First-principles data

CaGeN in P4/nmm; r2SCAN meta-GGA; tensile modulus 141 GPa
MnGa2O4 in Fd-3m; r2SCAN+U; magnetic moment 0.0 μB/atom
Ca2Zn3SeS4 in I-4m2; HSE06 hybrid DFT; calculated minimum direct energy gap 3.14 eV; ρ_calc 3.28 g/cm³; decomposition energy ΔEd (compound minus competing phases) 186 meV per atom
Hf2NbSi2 in P4/mbm, (201) surface; r2SCAN meta-GGA; work function 4.3 eV
D8m pentatungsten trisilicide; r2SCAN meta-GGA; spectral bandwidth of optical hyperbolicity 0.00 eV; metric chroma (C*) 5; L* 77.4; a* 4; CIELAB b* 2; smallest principal value of ħω_p 3.51 eV
Al4GeO8 in C2/m; Boltzmann equation in r2SCAN; relative coherence contribution to the lattice thermal conductivity at 300 K (BTE, r2SCAN) 1.81 %; lattice thermal conductivity anisotropy κ_max/κ_min at 300 K (r2SCAN) 2.54; κ_lat along the lowest-conductivity axis (T = 300 K, r²SCAN) 16.27 W/(m K); r2SCAN average phonon linewidth-to-frequency ratio at 300 K 0.8 %; r2SCAN BTE lattice thermal conductivity at 300 K, averaged over x, y and z 26.95 W/(m K)
BaLu2O4 in Pnma, temperature: 300, grain: 20, mass of: O, mass: 60.0; Boltzmann equation in r2SCAN, with O's mass set to 60; mean LTC at 300 K and 20 nm grain size from BTE calculations with the r2SCAN meta-GGA after changing one element's atomic mass 2.22 W/(m K)
Sc2O in I4_1/amd; r2SCAN meta-GGA; B0 121 GPa
Li11Mn13O32 in C2/m; r2SCAN+U, at 300 K with vibrations; atomic volume at 300 K with phonon contributions (r2SCAN+U) 9.74 Å^3/atom
RaTiO3 in Amm2; r2SCAN meta-GGA; clamped-ion permittivity ε∞ computed with the r2SCAN functional 4.91
Li3Nb4VO12 in P1; r2SCAN meta-GGA; calculated E_gap 0.0 eV
Na2VO3 in Pnma; r2SCAN meta-GGA; B0 72 GPa
Sb4Se3S3 in P2_1/m; r2SCAN+rVV10 with independent particles and HSE06's gap, where absorption reaches 1 per μm (remark: by direct transitions alone, 0.15 eV above the indirect gap); photon energy at which the absorption coefficient reaches 1 μm⁻¹ 1.68 eV
cadmium thiogallate (CdGa2S4); HSE06 hybrid DFT; calculated minimum direct energy gap 3.30 eV; vs measured: smallest direct gap = 3.25 eV (thiogallate, 300 K, forbidden transition, optical)
Sr2Zn5Al5 in Pmmm; r2SCAN with the coupling to phonons; r2SCAN electronic specific heat coefficient γ, including any spin-orbit correction 13.46 mJ/(mol K²)
Ni9SiSb2 in P4/mmm; r2SCAN meta-GGA; spectral bandwidth of optical hyperbolicity 0.00 eV; metric chroma (C*) 11; L* 83; a* 1; CIELAB b* 11; smallest principal value of ħω_p 2.84 eV
CoAl6Ge2 in P-62m; r2SCAN+rVV10; magnetic moment 0.0 μB/atom
Y5SbSe4 in Immm; Meep, on r2SCAN+rVV10; WGP extinction ratio at 365 nm 11.6 dB; WGP transmittance at 365 nm 71 %
HfSi2O6 in C2/c; HSE06, on the structure from r2SCAN, of the electrons alone, at long wavelengths; HSE06 birefringence 0.042; index of refraction calculated with HSE06 1.673
Bi2NiO6 in P4_2/mnm; r2SCAN+U with the gap of HSE06, with independent particles; Im(ñ) of the film at 248 nm 1.05; refractive index n of the film at 248 nm 2.08
Ta3Se2 in I4/mmm; vdW-DF-cx; calculated E_gap 0.0 eV
scheelite erbium vanadate; r2SCAN meta-GGA; atomic volume 11 Å^3/atom; vs measured: ErVO4 (I41/amd): volume = 13.17 Å³/atom (diffraction)
BaLa2O2 in I4/mmm, gap: HSE06, wavelength: 365, period: 100, width: 30, height: 150; PBEsol, with independent particles; refractive index n of the film at 365 nm 1.35; Im(ñ) of the film at 365 nm 0.64
cubic LaAlO3 in Pm-3m; DD-r2SCANH with spin-orbit coupling; Eg^dir − Eg (DD-r2SCANH) 0.12 eV